Simulation summary

orthorhombic Hf₂TiO₅ in Cmc2₁ / HSE06 hybrid DFT / magnetization M: 0.25 μB per atom
tetragonal NbCo₃Al₂ in P4/mmm / PBEsol+DMFT / maximum long-time d-shell magnetic moment in the paramagnetic phase: 0.138 μ_B / largest instantaneous d-shell magnetic moment: 1.725 μ_B / mass enhancement m*/m: 1.337
trigonal W₂Mo₂SeTe₇ in P3m1 / rev-vdW-DF2 / E_f: -0.20 eV per atom
SrCa2Cu9 in R-3m / EV93 / calculated band gap: 0.00 eV
Magnéli phase V₈O₁₅ / r²SCAN+D3(BJ) / calculated band gap: 0.00 eV
HfRu2Cu in P4/mmm / RPA@r²SCAN / E_f: -0.20 eV per atom
tetragonal Ga₅As₂Sb₃ in I-4m2, uniaxially strained by +0.8% along [110] / r²SCANh / calculated band gap: 0.76 eV
tetragonal ZrPt₅Ag₂ in I4/mmm / WC / DOS near E_F (about ±0.2 eV): 0.646 states/eV per atom
MoPt2-type VNi₂ / MACE-MPA-0 (machine-learned potential) / average volume per atom: 11.6 Å³/atom; vs measured: volume = 11.57 Å³/atom (diffraction)
cubic Ni₄CuIn in F-43m / MS-PBEl (remark: doubtful: it includes the strain energy of another functional's geometry) / E_f: 0.05 eV per atom
tetragonal USnS in P4/nmm / HSE06 hybrid DFT (remark: doubtful: the cells may be in different spin or electronic states, so their differences needn't come from the stated change) / average volume per atom: 24.5 Å³/atom
Cu3Au-type Ni₃In, ISPIN = 1 / WC (remark: doubtful: it includes the strain energy of another functional's geometry) / energy with respect to the ferromagnetically initialized state: 4.05 meV per Ni atom
LuTaO4 in Cmc21 / revTPSS / calculated direct band gap: 3.898 eV
trigonal In₄N₂AsSb in P3m1 / DFT-LDA / E_f: 0.10 eV per atom
monoclinic Ge₂Sn₂SeTe₃ in C2/m / r2SCAN meta-GGA / calculated density: 6.172 g/cm³ / average nearest-neighbor distance ⟨d_NN⟩: 2.930 Å / a: 14.28 Å / unit-cell edge length b: 4.294 Å / lattice parameter c: 7.521 Å / lattice angle β of the conventional cell: 99.88 degrees
ZrRuFePb in F-43m / RPA@r²SCAN / E_f: -0.13 eV per atom
Pt3Ni4Cu in I4/mmm, at 5 GPa / HSE06 hybrid DFT / DOS near E_F (about ±0.2 eV): 0.394 states/eV per atom / spin polarisation in the vicinity of the Fermi level: -38.71 % / maximum spin magnetic moment on a single atom: 0.951 μ_B
orthorhombic Nb₄W₂Si₃Ge in Immm / HISS (remark: doubtful: it includes the strain energy of another functional's geometry) / configurational energy (Amm2 ordering taken as zero): -0.454 meV atom⁻¹
monoclinic scandium diboride in C2/m, using the ScC₂ cell parameters / DFT (PBEsol) / DOS near E_F (about ±0.2 eV): 0.417 states/eV per atom
trigonal Hf₂VS₂Se₄ in P3m1 / rev-vdW-DF2 / calculated density: 6.524 g/cm³ / average nearest-neighbor distance ⟨d_NN⟩: 2.560 Å / a: 3.598 Å / lattice parameter c: 17.89 Å / ⟨d_NN⟩ (V site, 6-fold coordination): 2.491 Å
Hf4SnS4Se6 in P3m1, +1% uniaxial strain along [1-100] / r²SCAN+rVV10 / ⟨ε_⊥⟩: -0.207 %
cubic Cd₃SnTe₄ in Pm-3m, applied [110]–[001] shear of +0.75% / HSE06 hybrid DFT / calculated band gap: 0.00 eV
rhombohedral HfWCSi in R3m / DFT (PBEsol) / average volume per atom: 14.0 Å³/atom
2H-vanadium ditelluride, using the TaTe₂ cell parameters / r²SCAN+D3(BJ) / magnetization M: 0.34 μB per atom